Simulation summary

A-type Y2O3 [P-3m1], under +1% of biaxial strain in the (0001) plane / GGA-PBE / length of lattice vector a: 3.705 Å / length of lattice vector c: 5.838 Å
tetragonal VAu4(110) slab [I4/m, no. 87], 13.6 Å thick film / LDA / work function φ: 5.1 eV
romarchite (SnO), In-on-Sn substitution, 25% In-doped / GGA-PBEsol / average DOS within approximately ±0.4 eV of the Fermi level: 0.162 states/eV per atom
tetragonal ordered Al0.75In0.25(100) slab [I4/mmm, no. 139], 4.2 Å thick film / LDA / work function φ: 4.5 eV
γ-ZnCl2, sheet, 3-layer-thick film / vdW-DF-cx / ionization potential: 7.7 eV
PdSn4 [Ccce] / GGA-PBE / ΔEf: -0.2 eV atom⁻¹ [measured: formation enthalpy = -135 kJ/mol]
bulk Janus 3R-MoSSe, sheet, 4-layer-thick film / LDA / energy of cleavage: 0.4 J/m^2
tetragonal Zr3GeO8 [I-42m, no. 121] / GGA-PBE / atomic volume: 11 Å³ per atom [measured: volume = 10.91 Å³/atom (diffraction)]
stishovite (SiO2), Al-on-Si substitution, 1 of 8 replaced / r²SCAN / length of lattice vector a: 4.205 Å / length of lattice vector c: 2.691 Å / mean dopant-site bond length (CN = 6): 1.853 Å / change in cell volume per atom: 1.728 %
Ge2SSe [P21/m], sheet, 1 layer / LDA / computed minimum direct band gap: 1.426 eV [measured: bulk Ge2SSe (alloy, Pnma): smallest direct gap = 1.38 eV (polarised absorption and photoreflectance)]
PbF2 [R-3m], Se substituting for F, under -3% of biaxial strain in the (111) plane, 1 in 16 / GGA-PBEsol / total spin moment ms of the cell: 1 Bohr magnetons / largest local magnetic moment (spin contribution): 0.349 Bohr magnetons
tetragonal Sr2HfRuO6 [I4/m, no. 87], Pb-on-Sr substitution, 1 of 6 replaced / r²SCAN / average DOS within approximately ±0.4 eV of the Fermi level: 0.237 states/eV per atom / spin polarization P close to the Fermi level: -99.12 % / total spin moment ms of the cell: 6 Bohr magnetons / largest local magnetic moment (spin contribution): 1.129 Bohr magnetons
Ge5C3 [P-43m], neutral C vacancy, 32-atom cell / PW91 / computed HOMO-LUMO gap: 0.059 eV
monoclinic ordered GaSe0.5S0.5 [C2/m, no. 12] / HSE06@PBE / computed minimum direct band gap: 2.012 eV
monoclinic ordered Si1.5Ge0.5C [Cc, no. 9] / PET-OMat-S (machine-learned potential) / ΔEf: 0.1 eV atom⁻¹
tetragonal ordered Hf0.5Zr0.5N(110) slab [P4/mmm, no. 123], 6.8 Å thick film / LDA / work function φ: 2.4 eV
monoclinic ordered Sn0.75Ge0.25S2 [P2/m, no. 10], sheet, 1 monolayer / PET-OMAD-S+D3(BJ) (machine-learned potential) / energy of cleavage: 0.5 J/m^2
orthorhombic Zn3SO2(110) slab [Cmc2_1, no. 36], 15.5 Å thick film / PBE0@PBE / computed energy band gap: 3.7 eV
tetragonal InGa2PAs2 [I-4m2, no. 119] / PET-OMat-S (machine-learned potential) / elastic constant C44: 43.47 GPa
orthorhombic ordered SnS0.5Se0.5(100) slab [Pmn2_1, no. 31], 4.1 Å thick film / HSE06@PBE / ionization potential: 5.2 eV
orthorhombic YAlSi [Cmcm, no. 63] / GGA-PBEsol / length of lattice vector a: 3.978 Å / cell length b: 10.19 Å / length of lattice vector c: 5.671 Å / density ρ: 4.159 g/cc / average nearest-neighbor distance ⟨dNN⟩: 2.725 Å / minimum interatomic distance: 2.643 Å [measured: a = 3.995, b = 10.298, c = 5.708 Å (diffraction, on the paper's own axes)]
monoclinic Ba2LaNbO6(010) slab [C2/m, no. 12], 6.1 Å thick film / GGA-PBEsol / average nearest-neighbor distance ⟨dNN⟩: 2.131 Å / distance between the top and bottom atomic planes of the slab: 4.905 Å / minimum interatomic distance: 1.837 Å
monoclinic VSnSSe3 [Cm, no. 8], sheet, 2-layer-thick film / PBE+D3(BJ) / average DOS within approximately ±0.2 eV of the Fermi level: 0.471 states/eV per atom / spin polarization P close to the Fermi level: 52.10 % / largest local magnetic moment (spin contribution): 0.937 Bohr magnetons
orthorhombic Ga2Al2SbAs3 [Fmm2, no. 42] / PET-MAD-S 1.6 (machine-learned potential) / atomic volume: 24 Å³ per atom
ordered Hf0.25Ti0.75, (0001) film, thickness ~9 Å, In replacing the outermost Hf atoms / LDA / magnetization M: 0.0 μ_B/atom
rhombohedral HgGeSb2 [R3m, no. 160], Si-on-Sb substitution (next to 3 Ge and 1 Hg), 25% Si-doped / LDA / average DOS within approximately ±0.4 eV of the Fermi level: 0.316 states/eV per atom
rhombohedral Cu4SnP10 [R3m, no. 160], Se-on-P substitution (site 1 of 4), 1 of 20 replaced / PBE+D3 / computed largest energy gap near the Fermi level: 0.300 eV / computed HOMO-LUMO gap: 0.000 eV
W4Mo [R-3m], (0001) surface, 13.7 Å film / PW91 (remark: doubtful: it includes the strain energy of another functional's geometry) / surface energy per unit area: 3.4 J/m^2
HgSe, (110) film, thickness ~9 Å, S replacing the outermost Se atoms / HSE06 / ionization potential: 6.0 eV
In8SeS7 [Cm] / GGA-PBEsol / electron effective mass: 0.23 m_0
PdTeSe [P3m1], (11-20) surface, 3.9 Å film / GGA-PBEsol / average nearest-neighbor distance ⟨dNN⟩: 2.516 Å / distance between the top and bottom atomic planes of the slab: 2.827 Å / minimum interatomic distance: 2.511 Å
MgZnCl4 [P-4m2], Li substituting for Mg, 1 in 4 / GGA-PBEsol (remark: doubtful: it includes the strain energy of another functional's geometry) / substitution energy E_sub: 2.4 eV